Comparing methods with experiment: lattice constant a

CaCu3Pt4O12 (Im-3): experiment: 7.489 Å (diffraction) | calculated: PBE 7.599 Å
rhombohedral Cr2Se3: experiment: 6.25 Å (diffraction) | calculated: PBEsol 6.239 Å; r2SCAN 6.334 Å; PBE 6.345 Å
Tb2CoGa8 (P4/mmm): experiment: 4.243 Å (tetragonal Ho2CoGa8 type, powder XRD); 4.23 Å (Ho2CoGa8 type) | calculated: PBE 4.249 Å
BaLi2GeS4 (I-42m): experiment: 6.638 Å (tetragonal) | calculated: PBEsol 6.615 Å; r2SCAN 6.666 Å
Ho3Co11B4 (P6/mmm): experiment: 5.03 Å (Ce3Co11B4 type, 298 K) | calculated: PBE 5.011 Å
Ga3Pt2 (P-3m1): experiment: 4.22 Å (D5_13); 4.23 Å (Ni2Al3 type, X-ray diffraction) | calculated: PBEsol 4.243 Å; r2SCAN 4.244 Å; PBE 4.308 Å
Ba2CePtO6 (Fm-3m): experiment: 8.409 Å (diffraction) | calculated: r2SCAN 8.437 Å; PBEsol 8.38 Å
2H-MoSe2 (P63/mmc): experiment: 3.287 Å (drysdallite) | calculated: HSE06 3.281 Å; r2SCAN 3.32 Å; PBE 3.321 Å
LiAg (I41/amd): experiment: 3.961 Å (powder diffraction) | calculated: PBE 3.97 Å; PBEsol 3.913 Å
tetragonal Y2Ge2O7: experiment: 6.806 Å (Er2Ge2O7 type, X-ray powder diffraction); 6.804 Å (diffraction) | calculated: r2SCAN 6.814 Å; HSE06 6.81 Å
Ca3PCl3 (Pm-3m): experiment: 5.683 Å (Mg3NF3 type, powder, X-ray diffraction) | calculated: HSE06 5.701 Å; r2SCAN 5.688 Å; PBEsol 5.626 Å
Nb4AlC3 MAX phase: experiment: 3.13 Å | calculated: PBE0 3.126 Å; LDA 3.106 Å; r2SCAN 3.142 Å